Simulation summary

Task: estimate the DFT (r2SCAN) result for the (100) surface of W5Mo (C2/m) (18.9 Å film).
Answer: work function φ 4.18 eV

Task: estimate the SCAN+rVV10 result for the (0001) surface of Pd3Ni (P63/mmc) (8.8 Å film).
Answer: work function φ 5.03 eV

Task: estimate the DFT-PBEsol result for the (001) intermetallic SrPd5Bi2 surface (Immm) (17.2 Å film).
Answer: work function φ 4.25 eV

Task: estimate the hybrid DFT (HSE06) result for the (100) surface of MnCoGa (I4mm) (5.9 Å film).
Answer: work function φ 3.57 eV

Q: What does DFT (r2SCAN) give for an atomically thin sheet of β-CoH2O2 (2 layers)?
A: The work function φ is 1.81 eV.

Task: estimate the r²SCAN+D3(BJ) result for the (100) intermetallic TiWCu surface (P4/nmm) (4.7 Å film).
Answer: work function φ 3.84 eV

Q: What does r²SCAN+D3(BJ)-ATM give for the (100) intermetallic CaGa4 surface (I4/mmm) (13.0 Å film)?
A: The work function φ is 3.94 eV.

Q: What does optB86b-vdW give for the (0001) intermetallic Mg6IrPd2 surface (P-3m1) (8.5 Å film)?
A: The work function φ is 3.22 eV.

Task: estimate the DFT-PBEsol result for the (11-20) surface plane of AgCuF6 (silver copper fluoride) (R-3) (13.1 Å film).
Answer: work function φ 8.75 eV

Task: estimate the DFT (r2SCAN) result for the (001) tetragonal CsO2 surface (17.9 Å film).
Answer: work function φ 4.33 eV

Task: estimate the DFT (LDA) result for the (100) intermetallic U2Ni2In surface (P4/mbm) (7.4 Å film).
Answer: work function φ 3.46 eV

Q: What does DFT (r2SCAN) give for the (100) intermetallic TiRh5 surface (Cmmm) (3.8 Å film)?
A: The work function φ is 4.75 eV.

Q: What does DFT (r2SCAN) give for the (010) intermetallic HfAu5 surface (C2/m) (7.9 Å film)?
A: The work function φ is 4.66 eV.

Q: What does HSE12s give for the (100) intermetallic LaRhSn2 surface (Cmcm) (11.3 Å film)?
A: The work function φ is 3.77 eV.

Task: estimate the DFT-PBEsol result for the (11-20) surface plane of NaCd4As3 (sodium cadmium arsenide) (R-3m) (11.1 Å film).
Answer: work function φ 4.45 eV

Q: What does DFT-PBEsol give for the (001) rock-salt CTa surface (Fm-3m) (11.1 Å film)?
A: The work function φ is 3.72 eV.
In experiments on it, the work function is 4.3 eV ((001) face, experiment quoted from Aizawa).

Task: estimate the hybrid DFT (HSE06) result for the (100) surface of SrRuFeGe2 (I-4m2) (6.1 Å film).
Answer: work function φ 3.46 eV

Task: estimate the DFT-PBEsol result for the (001) rock-salt GaP surface (12.7 Å film).
Answer: work function φ 4.80 eV
Measurements on GaP (F-43m) find a work function of 4.8 eV.

Q: What does WC give for the (10-10) ReB2-type B2Ru surface (P6_3/mmc) (7.5 Å film)?
A: The work function φ is 4.96 eV.

Task: estimate the DFT (r2SCAN) result for the (010) OsSbTe surface (P2_1/c) (9.8 Å film).
Answer: work function φ 4.60 eV

Task: estimate the DFT (r2SCAN) result for the (010) surface of Rh5Sn (Cmmm) (5.8 Å film).
Answer: work function φ 4.84 eV

Q: What does hybrid DFT (HSE06) give for the (010) intermetallic Mg3Ga2Al surface (Ibam) (21.3 Å film) (remark: doubtful)?
A: The work function φ is 3.62 eV.

Q: What does r²SCAN+D3(BJ) give for the (10-10) surface of Sc4AgCu2Ga (R-3m) (6.7 Å film)?
A: The work function φ is 3.36 eV.

Q: What does hybrid DFT (HSE06) give for the (101) intermetallic Cr8Rh surface (I4/mmm) (10.8 Å film)?
A: The work function φ is 3.89 eV.

Task: estimate the DFT-PBEsol result for the (001) surface of AgCuO2 (P21/c) (12.0 Å film).
Answer: work function φ 5.50 eV

Q: What does DFT (LDA) give for the (110) intermetallic NbPd surface (P4/mmm) (7.9 Å film)?
A: The work function φ is 4.60 eV.

Q: What does DFT-PBEsol give for a neutral vacant hafnium site in a sheet of HfTi2Te6 (hafnium titanium telluride) (36-atom cell) (remark: doubtful)?
A: The work function φ is 5.06 eV.

Task: estimate the DFT (r2SCAN) result for the (110) intermetallic Sr2MgAg surface (P4/mmm) (11.1 Å film).
Answer: work function φ 2.60 eV

Q: What does DFT-PBEsol give for a (100)-oriented slab of PdNiP (palladium nickel phosphide) (about 14 Å thick (on the ordered crystal's own axes), with Pt for the outermost Ni)?
A: The work function φ is 5.27 eV.

Q: What does vdW-DF-C09 give for the (001) intermetallic Ca2LaCu4Ga2 surface (C2/m) (16.1 Å film)?
A: The work function φ is 1.89 eV.

Task: estimate the r²SCAN+SOC result for the (100) intermetallic Ti5AlPb2 surface (I4/mcm) (10.6 Å film).
Answer: work function φ 4.32 eV

Q: What does r²SCAN+rVV10 give for an atomically thin sheet of AlGeTe3 (Cmc2_1) (1 layer)?
A: The work function φ is 5.24 eV.